DFT results

InGa₄P₃Sb₂ (Cm, #8) / PBEsol / ΔHf: -0.21 eV/atom
CuIn (P3m1, #156) / PBE / ΔHf: 0.20 eV/atom
CdBe₄Au₃ (R3, #146) / PBE / ΔHf: -0.02 eV/atom
GeSiO₄ (P2, #3) / PBE / ΔHf: -2.19 eV/atom
Sc₄Cr₆RuGe₆ (I4mm, #107) / PBE / ΔHf: -0.30 eV/atom
spinel-type Li₂MoO₄ / PBE / ΔHf: -2.22 eV/atom; vs expt.: Li2MoO4 (R-3): formation enthalpy = -363.36 kcal/mol (298 K)
GeSi₂O₆ (C222, #21) / LDA (remark: doubtful: it includes the strain energy of another functional's geometry) / ΔHf: -2.68 eV/atom
Mn3Co2NiPb6 (Cmmm) / PBEsol / ΔHf: 0.28 eV/atom
InAsS₂ (P6̄m2, #187) / PBEsol / ΔHf: 0.03 eV/atom
SmMn₂C₂ (Fddd, #70) / PBE / ΔHf: -0.24 eV/atom
Al₃InSb₂As₂ (Pmm2, #25) / PBE+D3 / ΔHf: -0.26 eV/atom
SrCaHf2O6 (P4mm) / PBEsol / ΔHf: -3.40 eV/atom
GeTi₂C₂Sn (P3m1, #156) / LDA / ΔHf: 0.22 eV/atom
Sn₃Ge₃As₈ (R3̄m, #166) / MACE-MPA-0 (machine-learned potential) / ΔHf: 0.14 eV/atom
Sr3VRhO6 (R-3c) / PBE+U / ΔHf: -2.59 eV/atom
In₂NAs (P3m1, #156) / PBEsol / ΔHf: 0.12 eV/atom
Ga₂AlPAs₂ (Pm, #6) / r2SCAN+rVV10 / ΔHf: -0.52 eV/atom
HfTaV₂Si₄ (Pmmm, #47) / PBE (remark: doubtful: it includes the strain energy of another functional's geometry) / ΔHf: -0.27 eV/atom
Pb₄S₃Te (R3̄m, #166) / LDA (remark: doubtful: it includes the strain energy of another functional's geometry) / ΔHf: -0.52 eV/atom
Mo4S5Se3 (Pm), Pm order with 35% unlike pairs / LDA / ΔHf: -0.94 eV/atom
monoclinic ZrO2 (P21/c) / PBE (remark: doubtful: it includes the strain energy of another functional's geometry) / ΔHf: -3.45 eV/atom; vs expt.: formation enthalpy = -1101 kJ/mol (at 298.15 K)
Sc6FeTe2 (P-62m) / SevenNet-l3i5 (machine-learned potential) / ΔHf: -0.65 eV/atom
TiSi₄C₅ (R3m, #160) / PBE (remark: doubtful: it includes the strain energy of another functional's geometry) / ΔHf: -0.21 eV/atom
Mn2PtNi (Cmmm) / PBEsol / ΔHf: -0.04 eV/atom
Bi₃Ta₃Te₄Se₂ (P3m1, #156) / PBE+D3(BJ) / ΔHf: -0.06 eV/atom
Y₃ScO₆ (R3, #146) / MACE-MPA-0 (machine-learned potential) / ΔHf: -3.60 eV/atom
B2 WMo, initial symmetry P4/mmm / r2SCAN / ΔHf: 0.00 eV/atom
TeMoO6 (Amm2) / revTPSS (remark: doubtful: it includes the strain energy of another functional's geometry) / ΔHf: -1.14 eV/atom
Li₂PbGeSe₄ (I4̄, #82) / RPBE / ΔHf: -0.70 eV/atom
GeBi₂SeTe₃ (Imm2, #44) / TPSS (remark: doubtful: it includes the strain energy of another functional's geometry) / ΔHf: -0.14 eV/atom
Sn₂GeSi₅ (Cm, #8) / PBE / ΔHf: 0.13 eV/atom
TaWCo₆ (P4/mmm, #123) / PET-OMat-S (machine-learned potential) / ΔHf: -0.15 eV/atom